DFT results

With GGA-PBEsol, we obtain for Mo6SbS8 (space group R-3, #148) a density of states within about 0.4 eV of the Fermi level of 0.388 states/eV per atom.

When PbS (Fm-3m) is measured, the shear modulus is 27.9 GPa (isotropic average of measured elastic constants), the Young's modulus is 70.2 GPa (rock salt, ultrasonic sound velocity), the C11 is 127 GPa (galena, single crystal, 298 K), the C12 is 29.8 GPa (300 K), the C44 is 24.8 GPa (cubic) and the Poisson's ratio is 0.27 (polycrystal, PECS sintered). Calculations on galena (PbS) with PET-MAD-S 1.6 (machine-learned potential) yield a shear modulus (Hill average) of 27.54 GPa, a Young's modulus (Hill average) of 71.10 GPa, an elastic constant C11 of 130.8 GPa, an elastic constant C12 of 19.63 GPa, an elastic constant C44 of 16.49 GPa and a Poisson's ratio (Hill average) of 0.291.

With GGA-PBEsol, we obtain for Nb3VO8 (space group Cmmm, #65) a net magnetic moment of 0.26 μB/atom.

With GGA-PBEsol, we obtain for HfZrO4 (space group Cmmm, #65) (external pressure of 4 GPa) (remark: without LO-TO splitting) a highest zone-center phonon frequency of 805 cm-1.